- Hg₆S₃Te₂Se (P31m), in the Cd₆S₃Te₂Se lattice: PET-OMAD-S (machine-learned potential) lowest optical phonon at the zone centre (negative if imaginary) 11.54 cm⁻¹
- magnesium metagermanate ilmenite, 3 GPa: revPBE+D3(BJ) volume 9.8 Å³ per atom [measured: MgGeO3 (R-3) at ambient pressure: volume = 9.67 Å³/atom (diffraction)]
- wurtzite SiGe (P63mc): Tersoff (force field) shear modulus (Hill average) 56.95 GPa, Young's modulus (Hill average) 140.1 GPa, energy relative to the zinc blende structure 0.00 meV/atom
- Ba2CaAs2 (Cmc21), +1.2% biaxial strain in the (001) plane: PBE+D3 mean electron mass 0.36 electron masses